Crystal, Symmetry, System, Method, Remark, Volume [Å³/atom], expt.
LiAgSe, F-43m, -, MACE-MPA-0 (machine-learned potential), -, 21, -
HfMoSn₂S₈, C2/m, -, GGA-PBEsol, -, 22, -
In₂Al₄AsP₃Sb₂, C2, -, GGA-PBEsol, -, 25, -
Ag₂CdSiS₄, Pmn2₁, -0.8% biaxial strain in the (010) plane, r2SCAN+D4, -, 22, -
IO2F, Cc, -, HSE06+D3(BJ), doubtful: it relaxed to a cell whose proportions differ from the given one's by over 8%, 16, -
CaSnF₆, P312, at 16 GPa, PET-OMat-S (machine-learned potential), -, 12, -
Ca₂LaNbO₆, R3, +2% biaxial strain in the (0001) plane, GGA-PBEsol, -, 14, -
ZrNbAlC, P6₃mc, -, GGA-PBEsol, -, 16, -
rhombohedral bismuth, -, -, LDA, -, 34, "volume 34.99 Å³/atom (4 K, diffraction)"
K₃Ag₂AuCl₆, C2/m, -, BEEF-vdW, doubtful: it relaxed to a cell whose proportions differ from the given one's by over 8%, 39, -
TaNbMo₄, P3̄m1, -, LDA, -, 16, -
RuPt, Pmma, -, PET-OMat-S (machine-learned potential), -, 15, -
LaCuOS, P4/nmm, -, MACE-MPA-0 (machine-learned potential), -, 17, volume 17.00 Å³/atom (diffraction)
Cs₂PoI₆, I4/m, -, GGA-PBEsol, -, 45, Cs2PoI6 (Fm-3m): volume 45.52 Å³/atom (diffraction)
C40 titanium disilicide, P6₂22, -, r2SCAN+rVV10, -, 14, TiSi2 (Fddd): volume 14.14 Å³/atom (diffraction)
CsRb2Na3Sb2, R-3m, -, PBEsol+D3(BJ), -, 38, -
KScSe₂, P3̄m1, -, PET-OMAD-S (machine-learned potential), -, 26, -
AlGaSb₂, R3m, 2 + 2 superlattice, r²SCAN, -, 29, -
CaSc2SnO6, R3, -, LDA, -, 12, -
LiSr2AgP2, P-6m2, -, r2SCAN+D4, -, 23, -
diamond cubic silicon, Fd3̄m, -, GGA-PBEsol, -, 20, "volume 20.02 Å³/atom (298 K, diffraction)"
In₃Ga₅P₂As₆, R3m, at 2 GPa, r²SCAN, -, 24, -
ScY₂AlN₄, P2/m, -, TM, -, 12, -
NbV3W2, P3m1, -, PET-MAD-S 1.6 (machine-learned potential), -, 15, -
YAlF₆, Fm3̄m, -3% biaxial strain in the (001) plane, PET-OMat-S (machine-learned potential), -, 15, -
Nb₂VBi, P4/mmm, -, r2SCAN+SOC, -, 19, -
Sr4LaZn, P4/mmm, -, r2SCAN+SOC, -, 43, -
BaAl2Si2O8, P-3, -, GGA-PBEsol, -, 15, BaAl2Si2O8 (P21/c): volume 14.35 Å³/atom (diffraction)
BaLaZn2Sb2, P-3m1, -, PET-MAD-S 1.6 (machine-learned potential), -, 29, -
Ge2ZrTiO8, Cmm2, -, GGA-PBEsol, -, 10, -
TlCdRhI₆, P312, -, r2SCAN-L, -, 40, -
Cu₃Zn, Pmm2, -, r²SCAN, -, 12, -